Calculated properties

crystal  space group  case  method  remark  calculated bandgap [eV]  measured
AlN3Sc2  I4/mmm  -  HSEsol  -  1.28  -
Al3BIn2N6  Cm  with the lattice vectors of Ga2Al3BN6  PBE0  -  4.09  -
C7Ge  P-43m  -  GW (G0W0@PBEsol)  -  3.51  -
AlAuCdO4  R3m  -  WC  -  0.00  -
Pb2CoZnS4  P4/mmm  -  PBE+U  -  0.00  -
AuCuSb  Pmm2  -1.5% (001) biaxial strain, out-of-plane dimension fixed  DFT-PBEsol  -  0.00  -
Ga6S3Se2Te  -  freestanding sheet, +1.6% uniaxial strain along the shortest lattice vector, other dimensions fixed  DFT-r2SCAN  -  2.14  -
TiBiLa2O6  R3  -  DFT-PBEsol  -  0.44  -
GeIScSe2  I-4m2  -  DFT (LDA)  -  0.78  -
BaO6PbZr2  P4/mmm  -  PBE0@PBE  -  5.34  -
pyrite-type RuS2  Pa-3  -  GW (G0W0@PBE)  -  0.58  band gap = 1.3 eV (single crystal, optical)
CoFe3Pd3  I4mm  -  DFT (LDA)  -  0.00  -
Li2Na2OSe  R3m  -  DFT-PBE  -  1.70  -
HfZrSe4  C2/m  -3% uniaxial strain along [100]  DFT-HSE06  doubtful: the step to a band edge, which was taken from another method's bands, may not hold here  0.59  -
tetragonal LaO4V  I4_1/amd  +3% (100) biaxial strain  DFT-r2SCAN  -  3.27  unstrained LaO4V (monoclinic monazite, P21/c): band gap = 3.5 eV (powder)
ClIn5S5  P2_1/m  +0.75% (001) biaxial strain  DFT-PBE  -  1.19  -
NbCoSi  P-62m  +1.12% shear strain between [0001] and [1-100]  SCAN  -  0.00  -
Al3P2As  P3m1  -1.5% uniaxial strain along [1-100]  PBE0@PBE  -  2.71  -
Cd3Se2Te2Zn  P3m1  -4.5% [0001] uniaxial strain, lateral dimensions fixed  HSE06@PBE  -  0.89  -
chalcopyrite BeSiN2  I-42d  +1.2% uniaxial strain along [001]  PBE0@PBE  -  5.55  -
AlGaNP  Cm  -3% (010) biaxial strain, out-of-plane dimension fixed  HSE06@PBE  -  1.22  -
AuCuNb2Sc2  Cm  -  DFT-PBEsol  -  0.00  -
WMoP2Br2  P-6m2  at 0.5 GPa  rev-vdW-DF2  -  0.00  -
SSe3W2  C2/m  under +3% shear between [010] and [100]  r2SCAN+D3(BJ)  -  1.06  -